Simulation summary

With Tersoff (force field), we obtain for Ge3Si (P-4m2) a V/N of 21.9 Å^3/atom.
Calculations on BaPdP (P63/mmc) with WC yield a V/N of 23.8 Å^3/atom.
Calculations on Nb₄Mo₃Pt (Pmmm) with r²SCAN yield a V/N of 16.7 Å^3/atom.
With r²SCAN+SOC, we obtain for TaTiC₂ (Pmmn) a V/N of 10.6 Å^3/atom.
Calculations on AgMgVSO₃ (P1) with r²SCANh yield a V/N of 17.6 Å^3/atom.
Calculations on Zn₇Se₂Te₅ (R3m) with PBEsol yield a V/N of 26.3 Å^3/atom.
Calculations on InAl₂NAs₂ (Cm) with r²SCAN yield a V/N of 19.3 Å^3/atom.
Calculations on Si5C (Imm2) (at 1.5 GPa) with LDA yield a V/N of 15.8 Å^3/atom.
Calculations on ZrTi₂O₆ (Cm) (at 10 GPa) with HSE06 yield a V/N of 10.9 Å^3/atom.
Calculations on MgCd₅Se₂Te₄ (P3m1) with PET-OMat-S (machine-learned potential) yield a V/N of 33.8 Å^3/atom.
Calculations on LaTi2PdIr (I4mm) with PBEsol yield a V/N of 19.8 Å^3/atom.
As measured, PtS (P42/mmc) has a volume of 18.36 Å³/atom (diffraction). Calculations on cooperite (PtS) with PET-OMat-S (machine-learned potential) yield a V/N of 19.0 Å^3/atom.
In the lab, WSi2 (I4/mmm) shows a volume of 13.48 Å³/atom (diffraction). Calculations on hexagonal WSi2 (P6222) with LDA yield a V/N of 13.1 Å^3/atom.
With r²SCAN, we obtain for AlNbO₄ (I4̄m2) a V/N of 11.4 Å^3/atom.
With r²SCAN+D3(BJ)-ATM+SOC, we obtain for Hf₃Nb₅Ru₄ (I4/mmm) (+2% [001] uniaxial strain) a V/N of 17.2 Å^3/atom.
With TM, we obtain for SnZnS₂ (C2) a V/N of 22.2 Å^3/atom.
With PBEsol, we obtain for V₅Ni (Cmmm) (at 4.5 GPa) a V/N of 12.2 Å^3/atom.
Calculations on ordered InAs₀.₆₂₅Sb₀.₃₇₅ (R3m) with r²SCAN yield a V/N of 31.0 Å^3/atom.
Calculations on RuCo₂Al₃ (P4/mmm) with LDA yield a V/N of 11.7 Å^3/atom.
Calculations on Ti₂TaMoNb₂C₆ (C2) ((001) plane strained biaxially by -1%) with PET-MAD-S 1.6 (machine-learned potential) yield a V/N of 10.6 Å^3/atom.
With r²SCAN, we obtain for ZrZnAl₂ (P4/mmm) a V/N of 16.7 Å^3/atom.
With PBEsol, we obtain for BSi2As (I-42d) (at 3 GPa) a V/N of 15.7 Å^3/atom.
With r²SCAN, we obtain for Mg3Pd6Ag2Au (C2/m) (+1.6% biaxial strain in the (001) plane) a V/N of 16.1 Å^3/atom.
Calculations on LaRhAu₂ (I4/mmm) with vdW-DF-C09 yield a V/N of 19.1 Å^3/atom.